{"compound": "BiSb3Te6", "space_group": "No. 160", "method": "HSE06 hybrid DFT", "calculated band gap [eV]": 0.54, "expt.": "BiSb3Te6 (alloy, R-3m): band gap 0.17 eV (FTIR absorption edge)"}